1. Cd4S2SeTe [P3m1]: SevenNet-0+D3(BJ) (machine-learned potential) bulk modulus 50 GPa
2. Ba2PbSnO6 [Fm-3m]: PBEsol bulk modulus 130 GPa
3. LiYS2 [R-3m], same cell size and shape as LiScS2: PBEsol bulk modulus 88 GPa
4. ZrMoN2 [P4/mmm], same cell size and shape as ZrHfN2: MACE-MPA-0 (machine-learned potential) bulk modulus 198 GPa
5. ordered In0.5Al1.5O3 [R3]: SevenNet-0 (machine-learned potential) bulk modulus 194 GPa
6. Ru2PtAgAl [I4mm]: SevenNet-l3i5 (machine-learned potential) bulk modulus 167 GPa
7. Sn2PbSi5 [P-42m]: SevenNet-0 (machine-learned potential) bulk modulus 57 GPa
8. NaMgSb [P4/nmm]: PET-OMat-S (machine-learned potential) bulk modulus 27 GPa
9. rock-salt VN [Fm-3m], on the lattice of VO: PBEsol bulk modulus 291 GPa [expt.: VN (Fm-3m): bulk modulus 267.7 GPa (film, from elastic constants measured by line-focus acoustic microscopy)]
10. Mn2GaAl2Pb [P4mm]: PET-OMat-S (machine-learned potential) bulk modulus 77 GPa
11. Ba3ZrHf2O9 [P4/mmm]: SevenNet-l3i5 (machine-learned potential) bulk modulus 155 GPa
12. TlAg2I3 [Cmcm]: PBEsol bulk modulus 17 GPa
13. ZrTiN [Pmn21]: PET-OMat-S (machine-learned potential) bulk modulus 178 GPa
14. Heusler VMn2Al [Fm-3m]: MACE-MPA-0 (machine-learned potential) bulk modulus 178 GPa
15. MoNbN2 [P-6m2]: PET-OMAD-S (machine-learned potential) bulk modulus 320 GPa
16. SrCaHf2O6 [Cmmm]: r2SCAN+D3(BJ)-ATM bulk modulus 169 GPa